Simulation summary

Calculations on Mg2S3SeZn2 (space group Amm2, orthorhombic) (under biaxial strain of +2% in the (100) plane) with optB88-vdW yield a hole mass (harmonic mean over directions) of 0.509 m_e, an energy relative to the unstrained cell of 6.056 meV/atom and a mean in-plane stress, positive in tension of 2.107 GPa.

With PW91, we obtain for theta-Al2O3 (space group C2/m) (+1.6% biaxial strain in the (001) plane) a hole mass (harmonic mean over directions) of 4.129 m_e.

Calculations on YGa2N3 (yttrium gallium nitride) (space group Immm, orthorhombic) with PBE yield a hole mass (harmonic mean over directions) of 0.264 m_e.

With r²SCAN, we obtain for BrClCsISn (space group P4/mmm, tetragonal) (+1.2% uniaxial strain parallel to [100]) a hole mass (harmonic mean over directions) of 0.052 m_e and a uniaxial stress, positive in tension of 0.512 GPa.

With MS2, we obtain for a freestanding sheet of MoSe2 (molybdenum selenide) a hole mass (harmonic mean over directions) of 0.614 m_e.

With PBEsol, we obtain for Mg2Zn3S5 (space group R3m) a hole mass (harmonic mean over directions) of 0.513 m_e.

Calculations on HgCd2Zn2S5 (space group R3m) with PBEsol yield a hole mass (harmonic mean over directions) of 0.261 m_e.

With GLLB-SC, we obtain for O6PbSb2 (space group P-31m, trigonal) a hole mass (harmonic mean over directions) of 0.761 m_e.

With PBEsol, we obtain for ordered In0.5Al0.5N (space group P-6m2, hexagonal) a hole mass (harmonic mean over directions) of 0.588 m_e.

With SCAN, we obtain for MgMnSe2 (magnesium manganese selenide) (space group P-3m1, trigonal) (remark: not the ground state) a hole mass (harmonic mean over directions) of 0.403 m_e and a largest spin moment on one atom of 4.447 μB.

With LDA, we obtain for SrAl2HfO6 (strontium aluminum hafnium oxide) (space group R32, rhombohedral) (remark: doubtful) a hole mass (harmonic mean over directions) of 1.053 m_e.

Calculations on YScAl2N4 (space group P2/m) with LDA yield a hole mass (harmonic mean over directions) of 0.472 m_e, a shear modulus (Hill average) of 137.0 GPa and a Young's modulus (Hill average) of 342.0 GPa.

With r2SCAN+SOC, we obtain for Ga2AlN3 (gallium aluminum nitride) (space group C2/m, monoclinic) a hole mass (harmonic mean over directions) of 0.659 m_e.

Calculations on ordered Cd0.5Zn0.5Te (space group R3m, rhombohedral) (under biaxial strain of -2% in the (0001) plane) with PBE yield a hole mass (harmonic mean over directions) of 0.164 m_e, an energy relative to the unstrained cell of 6.391 meV/atom and a mean in-plane stress, positive in tension of -1.576 GPa.

With PBEsol, we obtain for BaHfO6SrZr (space group Pmmm, orthorhombic) (remark: doubtful) a hole mass (harmonic mean over directions) of 1.249 m_e.

With r²SCAN, we obtain for a freestanding sheet of HfZrTiS6 (hafnium zirconium titanium sulfide) a hole mass (harmonic mean over directions) of 0.244 m_e.

Calculations on MoSeS (space group P-3m1) with GFN1-xTB (tight binding) (remark: doubtful: it relaxed to a cell whose proportions differ from the given one's by over 8%) yield a hole mass (harmonic mean over directions) of 1.339 m_e.

Calculations on Bi2O2Se (space group I4/mmm, tetragonal) (pressure: 1.5 GPa) with r2SCAN+D3(BJ) yield a hole mass (harmonic mean over directions) of 0.519 m_e. In experiments on Bi2O2Se (I4/mmm) at ambient pressure, the hole mass is 0.3 m_e (single crystal, transverse, ARPES).

Calculations on GeMg2O6Ti (space group R3, rhombohedral) (-0.8% uniaxial strain parallel to [0001]) with LDA yield a hole mass (harmonic mean over directions) of 1.596 m_e.

Calculations on CuBiO2 (copper bismuth oxide) (space group Immm, orthorhombic) (-2.25% biaxial strain in (010), no Poisson relaxation) with r²SCAN yield a hole mass (harmonic mean over directions) of 1.324 m_e, an energy relative to the unstrained cell of 12.23 meV/atom and a mean in-plane stress, positive in tension of -5.165 GPa.

With PBE+D3, we obtain for Ba2CaAs2 (barium calcium arsenide) (space group Cmc2_1, orthorhombic) a hole mass (harmonic mean over directions) of 0.456 m_e.

Calculations on trigonal Se (space group P3221) (+0.8% biaxial strain in the (0001) plane) with PBE+D3(BJ) yield a hole mass (harmonic mean over directions) of 0.245 m_e, an energy relative to the unstrained cell of 0.200 meV/atom and a mean in-plane stress, positive in tension of 0.229 GPa. In the lab, unstrained Se (trigonal, P3121) shows a hole mass of 1.4 m_e (density-of-states).

Calculations on 4H-CSi (space group P6_3mc, hexagonal) (under biaxial strain of -2.4% in the (0001) plane) with LDA (VWN) yield a hole mass (harmonic mean over directions) of 0.753 m_e. Measurements on unstrained CSi (4H, P63mc) find a hole mass of 1 m_e (300 K).

Calculations on Al8As5Sb3 (space group Cm) with vdW-DF-cx yield a hole mass (harmonic mean over directions) of 0.217 m_e.